With DFT (PBEsol), we obtain for a Ru dopant on a Rh site (Ru(Rh)) in LiRhSbSc (No. 216) (1 in 8) a substitutional energy of 1.15 eV.
Calculations on the (010) surface of GaInSe3 (No. 9) (17.9 Å film) with hybrid DFT (HSE06) yield a calculated minimum direct band gap of 1.968 eV.
With DFT (r2SCAN), we obtain for the (10-10) surface of La2Pd6Zn (No. 164) (9.9 Å film) a γ_surf of 1.39 J/m².
With DFT (r2SCAN), we obtain for the (100) surface of Au6La (No. 15) (7.7 Å film) a mean nearest-neighbour (NN) spacing of 2.760 Å, a vertical distance between the film's topmost and bottommost nuclei of 6.619 Å and a shortest interatomic distance of 2.655 Å.
In the lab, undoped ScVO4 (I41/amd) shows an optical gap of 3.49 eV (77 K, lowest band of the luminescence excitation spectrum). Calculations on Ir substituting for Sc in zircon-type ScVO4 (I41/amd) (1 in 6) with RS-DDH yield a calculated widest gap in the density of states around EF of 2.958 eV and a calculated gap between the highest occupied and lowest unoccupied levels of 2.958 eV.
Calculations on a Se dopant on a S site (Se(S)) (site 3 of 3) in STe (No. 1) (1 in 12) with hybrid DFT (HSE06) yield a calculated widest gap in the density of states around EF of 1.177 eV and a calculated gap between the highest occupied and lowest unoccupied levels of 1.177 eV.
Calculations on the (010) surface of O5Sc6 (No. 12) (9.4 Å film) with DFT (PBEsol) yield a density of states N(E) averaged over approximately EF ± 0.2 eV of 0.606 states/eV per atom.
With hybrid DFT (HSE06), we obtain for a Br dopant on a Se site (Br(Se)) in Cd6SeTe5 (No. 1) (1 in 4) (remark: doubtful: it includes the strain energy of another functional's geometry) a substitutional energy of 0.99 eV.
When LiMnO2 (Pmmn) is measured, the ordered moment is 3.69 μB (for Mn, 11 K, neutron powder diffraction). Calculations on LiMnO2 (Fddd) with PBEsol+U yield a maximum site-projected spin moment of 3.256 Bohr magnetons.
Calculations on the (100) surface of MgPbSe2 (No. 12) (10.1 Å film) with WC yield an E_vac − E_CBM of 3.90 eV.
With DFT (PBEsol), we obtain for the (101) surface of CuNb2 (No. 140) (13.3 Å film) an electron work function of 4.24 eV.
With DFT (PBEsol), we obtain for Mo6V (No. 166) a volume of 15.0 Å³ per atom.